Computed values

monoclinic TaCu4O4 (space group P2/c); r²SCAN; mean atomic volume: 13 Å^3/atom
NbV5Hg2 (space group P-4m2), (100) surface; r²SCAN; E_surf: 2.0 J/m^2
AgSn2Bi3 (space group R3m); r²SCAN+rVV10; mean atomic volume: 32 Å^3/atom
Ti2WO7 (space group P21); r²SCAN+rVV10; crystal density: 5.99 g cm⁻³; formation energy ΔE_cp relative to the most competing phases: 18 meV per atom; E_coh per atom: 6.76 eV atom⁻¹
triclinic GaCoBiO6 (space group P1); r²SCAN+U+rVV10; max. atomic moment: 0.56 Bohr magnetons
tetragonal BeLi4Se3 (space group I4_1/a), (121) face; r²SCAN; E_surf: 0.3 J/m^2
rhombohedral Sr5O3 (space group R-3m); r²SCAN; magnetization M: 0.0 μB per atom
Sc2SnO5 (space group Cmc21); r²SCAN+rVV10; magnetization M: 0.0 μB per atom
tetragonal V2SbO6 (space group P4_2/mnm); r²SCANh; magnetization M: 0.0 μB per atom
tetragonal Au2V5Nb (space group P-4m2), (111) face; r²SCAN; E_surf: 2.4 J/m^2
AgGaS2 (space group P42/mbc); r²SCAN; mean atomic volume: 21 Å^3/atom [experiment: AgGaS2 (I-42d): volume 21.30 Å³/atom (diffraction)]
ZrTiVO6 (space group P212121); r²SCAN+U; crystal density: 5.04 g cm⁻³
orthorhombic VO (space group Pmmn), element: V; PBEsol+U+V (U and V by linear response); largest magnetic moment on any atom calculated with PBEsol+U+V: 2.24 Bohr magnetons
monoclinic Bi2K (space group C2/m); r²SCAN+rVV10; E_f: -0.3 eV atom⁻¹
triclinic Tl2Se2O7 (space group P1), (010) face; r²SCAN; E_surf: 0.1 J/m^2
orthorhombic MnInO5As (space group Pnnm); r²SCAN+U+rVV10; max. atomic moment: 4.00 Bohr magnetons; magnetisation μ_0M: 0.00 T; energy by which FM order is favored over the best competing order: -5 meV per magnetic atom
hexagonal ScSiCN (space group P6_3mc), (21-30) face; r²SCAN; E_surf: 2.0 J/m^2
trigonal ZrInN (space group P3m1); r²SCAN; crystal density: 7.13 g cm⁻³; formation energy ΔE_cp relative to the most competing phases: 130 meV per atom; E_coh per atom: 5.46 eV atom⁻¹; total density of states (TDOS) at E_F: 0.27 per eV per atom
tetragonal CoCePN (space group P4/nmm); r²SCAN+rVV10 (remark: the magnetic order is undecided); max. atomic moment: 0.62 Bohr magnetons; magnetisation μ_0M: 0.11 T; spin polarization ratio at the Fermi energy (absolute value): 26 %; energy by which FM order is favored over the best competing order: -0.1 meV per magnetic atom
monoclinic TaY2LiS6 (space group P2_1/c), no spin; r²SCAN+rVV10; crystal density: 4.78 g cm⁻³; E_coh per atom: 5.54 eV atom⁻¹
orthorhombic Pd2RhMn2 (space group Cmmm); r²SCAN; mean atomic volume: 14 Å^3/atom
monoclinic Sc2Mg2Te5 (space group C2/m); r²SCAN+rVV10; crystal density: 4.83 g cm⁻³; formation energy ΔE_cp relative to the most competing phases: 29 meV per atom; E_coh per atom: 3.96 eV atom⁻¹
monoclinic CdMgSi (space group P2/m); r²SCAN; magnetization M: 0.0 μB per atom
chalcopyrite SnMnAs2; r²SCAN+rVV10; crystal density: 5.16 g cm⁻³; formation energy ΔE_cp relative to the most competing phases: 62 meV per atom; E_coh per atom: 3.47 eV atom⁻¹
AlNb4O10 (space group P42/mnm), double counting: following, bands: r2scan, kelvin: 600; r²SCAN+DMFT at 600 K, paramagnetic; gap in the paramagnetic DMFT spectral function: 0.0 eV; mass enhancement m*/m from DFT+DMFT: 1.34; electronic specific heat coefficient γ per formula unit from dynamical mean-field theory: 32.0 mJ/(mol K²); largest long-lived local moment of the paramagnet along a single axis from dynamical mean-field theory: 0.26 Bohr magnetons; highest DMFT-calculated instantaneous local moment along the quantization axis: 1.38 Bohr magnetons
orthorhombic Co7Ge (space group Cmce); r²SCAN; mean atomic volume: 11 Å^3/atom
Fe2P-type Pt2Ge; r²SCAN; mean atomic volume: 15 Å^3/atom
tetragonal Si5C2O14 (space group P-4n2), (100) face; r²SCAN (remark: perhaps lowered by a distortion); E_surf: 1.3 J/m^2
tetragonal ScFe2CaN3 (space group P-4m2); r²SCAN; E_f: -1.0 eV atom⁻¹
orthorhombic MoCoNi2O6 (space group Pna2_1); r²SCAN+U; max. atomic moment: 2.55 Bohr magnetons; energy by which FM order is favored over the best competing order: -15 meV per magnetic atom
VMoS4F (space group P-1); r²SCAN+rVV10; max. atomic moment: 2.23 Bohr magnetons; magnetisation μ_0M: 0.00 T
Y5Si2 (space group C2/m); r²SCAN; max. atomic moment: 0.24 Bohr magnetons; magnetisation μ_0M: 0.00 T; spin polarization ratio at the Fermi energy (absolute value): 0.00 %